DFT results

GaRu₃NbTi (Amm2, No. 38), +3% uniaxial strain along [001]; r²SCAN+D3(BJ)-ATM; volume per atom 15 Å³ per atom
InPd₂Ta (P4/mmm, No. 123); HISS; volume per atom 17 Å³ per atom
Zn₃NCl₂I (Pm, No. 6); LDA; volume per atom 20 Å³ per atom
Li (Im3̄m, No. 229), +2.4% uniaxial strain along [001]; rev-vdW-DF2; volume per atom 20 Å³ per atom; vs experiment: unstrained Li (Im-3m): volume 21.63 Å³/atom (293 K, diffraction)